DFT results

Crystal  Space group  Theory  Result  measured
SrAc₂Te₄ (strontium actinium telluride)  C2/m  r2SCAN+rVV10  total magnetic moment per atom 0.00 Bohr magnetons per atom  -
Tl₂AgSbSe₄  R3m  r2SCAN+rVV10  total magnetic moment per atom 0.00 Bohr magnetons per atom  -
FeF₂ (iron fluoride)  P-31m  r2SCAN+U+rVV10  mass density 4.37 g/cc; energy above the lowest-energy combination of other phases 51 meV per atom  FeF2 (rutile, P42/mnm): density 4.28 g/cm³
BaZnGe (barium zinc germanide)  P6₃/mmc  DFT-r2SCAN  volume 27.8 Å3/atom  volume 27.68 Å³/atom (diffraction)